Computed values

1. 1T-silicon ditelluride, [112̄0] axis strained uniaxially by +2%: rVV10 (remark: without LO-TO splitting) highest Γ-point phonon frequency 268 cm⁻¹
2. Cd1 Hg3 S3 Te1 (space group Pmn2₁, No. 31): DFT-PBEsol (remark: without LO-TO splitting) highest Γ-point phonon frequency 275 cm⁻¹
3. Mo1 Ni5 (space group Cmmm, No. 65), 4 GPa: PET-OMAD-S (machine-learned potential) (remark: without LO-TO splitting) highest Γ-point phonon frequency 285 cm⁻¹
4. Mg1 Mo2 Si2 (space group P4/mbm, No. 127): DFT-PBEsol (remark: without LO-TO splitting) highest Γ-point phonon frequency 519 cm⁻¹
5. YScGa2N4 (space group P4/mmm), on the lattice of YScIn2N4: PET-OMat-S (machine-learned potential) (remark: without LO-TO splitting) highest Γ-point phonon frequency 482 cm⁻¹
6. Hg4SSe2Te (space group R3m): PET-OMat-S (machine-learned potential) (remark: without LO-TO splitting) highest Γ-point phonon frequency 224 cm⁻¹
7. cubic aluminum antimonide, [111] axis strained uniaxially by -2%: DFT-r2SCAN (remark: without LO-TO splitting) highest Γ-point phonon frequency 323 cm⁻¹ [expt.: unstrained AlSb (F-43m): highest zone-centre phonon = 319 cm⁻¹ (infrared reststrahlen reflectivity)]
8. Cd1 Ge1 Na2 Se2 Te2 (space group C2, No. 5), constrained to the Ag₂CdGeTe₂Se₂ lattice: DFT-r2SCAN (remark: without LO-TO splitting) highest Γ-point phonon frequency 288 cm⁻¹
9. Fe2 Ge2 La1 (space group I4/mmm, No. 139), [100] axis strained uniaxially by +1.6%: MACE-MPA-0 (machine-learned potential) (remark: without LO-TO splitting) highest Γ-point phonon frequency 256 cm⁻¹
10. Hf4 N1 (space group Pm3̄m, No. 221), [001] axis strained uniaxially by -2.25%: DFT-PBEsol (remark: without LO-TO splitting) highest Γ-point phonon frequency 566 cm⁻¹
11. Al3 Ga3 P2 Sb4 (space group P3m1, No. 156), [112̄0] axis strained uniaxially by +0.75%: DFT-r2SCAN (remark: without LO-TO splitting) highest Γ-point phonon frequency 419 cm⁻¹
12. MnWO4 (space group P-1), on the lattice of CuWO4: DFT-r2SCAN (remark: without LO-TO splitting) highest Γ-point phonon frequency 890 cm⁻¹ [expt.: unstrained MnWO4 (wolframite, P2/c): highest zone-centre phonon = 885 cm⁻¹ (298 K, highest Raman-active mode, Ag; infrared modes not listed, Raman spectroscopy)]
13. Ag1 Cu1 Se4 Si1 Zn1 (space group I4̄, No. 82): DFT-r2SCAN (remark: without LO-TO splitting) highest Γ-point phonon frequency 383 cm⁻¹
14. Se2 Te2 Ti1 W1 (space group P3m1, No. 156), constrained to the NbWSe₂Te₂ lattice: rVV10 (remark: without LO-TO splitting) highest Γ-point phonon frequency 301 cm⁻¹
15. Hf2RuCu (space group Fm-3m), -0.8% uniaxial strain along [110]: DFT-HSE06 (remark: without LO-TO splitting) highest Γ-point phonon frequency 166 cm⁻¹
16. AuMgBi (space group C2/m), on the lattice of AgMgBi: DFT-PBEsol (remark: without LO-TO splitting) highest Γ-point phonon frequency 239 cm⁻¹
17. Ag1 W5 (space group Cmmm, No. 65), +2% (001) biaxial strain, out-of-plane dimension fixed: MACE-MPA-0 (machine-learned potential) (remark: without LO-TO splitting) highest Γ-point phonon frequency 146 cm⁻¹
18. Heusler MnCo₂Ge, 2.5 GPa: DFT-HSE06 (remark: without LO-TO splitting) highest Γ-point phonon frequency 286 cm⁻¹
19. Al1 Mg3 Ti4 (space group P4/mmm, No. 123): DFT-HSE06 (remark: without LO-TO splitting) highest Γ-point phonon frequency 312 cm⁻¹
20. Hg2 I2 P1 (space group P1̄, No. 2): r2SCAN+D3(BJ) (remark: without LO-TO splitting) highest Γ-point phonon frequency 430 cm⁻¹
21. Ga1 In3 S1 Se3 (space group R3m, No. 160), shear strain of +1.5% between the [11̄00] and [0001] directions: rVV10 (remark: without LO-TO splitting) highest Γ-point phonon frequency 255 cm⁻¹
22. Ca1 Cd2 Cs2 S4 (space group C2/m, No. 12), constrained to the Cs₂CaCd₂Se₄ lattice: DFT-r2SCAN (remark: without LO-TO splitting) highest Γ-point phonon frequency 277 cm⁻¹
23. Mo3 S2 Se1 Te3 (space group Cm, No. 8), 2 GPa: PET-OMAD-S+D3(BJ) (machine-learned potential) (remark: without LO-TO splitting) highest Γ-point phonon frequency 412 cm⁻¹
24. Ca1 Pd2 Y1 (space group P4/mmm, No. 123): DFT-r2SCAN (remark: without LO-TO splitting) highest Γ-point phonon frequency 212 cm⁻¹
25. As1 Cu1 In2 Se2 (space group I4̄m2, No. 119), (001)-plane biaxial strain: +3%: DFT-PBEsol (remark: without LO-TO splitting) highest Γ-point phonon frequency 214 cm⁻¹
26. Be1 H1 Mg1 Sb1 (space group P3m1, No. 156): DFT-PBEsol (remark: without LO-TO splitting) highest Γ-point phonon frequency 1625 cm⁻¹
27. CdZn3Se4 (space group P-4m2), +1.5% biaxial strain in the (110) plane: CHGNet 0.3.0 (machine-learned potential) (remark: without LO-TO splitting) highest Γ-point phonon frequency 182 cm⁻¹
28. Lu1 Na1 O2 (space group P6₃/mmc, No. 194), [11̄00] axis strained uniaxially by -2%: DFT-r2SCAN (remark: without LO-TO splitting) highest Γ-point phonon frequency 527 cm⁻¹
29. hexagonal close-packed titanium, (101̄0)-plane biaxial strain: +2.4%: GFN1-xTB (tight binding) (remark: without LO-TO splitting) highest Γ-point phonon frequency 287 cm⁻¹
30. Al4 Ru2 Sc3 Ti3 (space group I4/mmm, No. 139), shear strain of +4.5% between the [100] and [001] directions: PET-MAD-S 1.6 (machine-learned potential) (remark: without LO-TO splitting) highest Γ-point phonon frequency 348 cm⁻¹
31. Hg1 S1 Te4 Zn4 (space group R3m, No. 160), [11̄00] axis strained uniaxially by -0.5%: PET-MAD-S 1.6 (machine-learned potential) (remark: without LO-TO splitting) highest Γ-point phonon frequency 295 cm⁻¹
32. MgZn5S4Se2 (space group P3m1), -2% biaxial strain in the (0001) plane: DFT-PBEsol (remark: without LO-TO splitting) highest Γ-point phonon frequency 397 cm⁻¹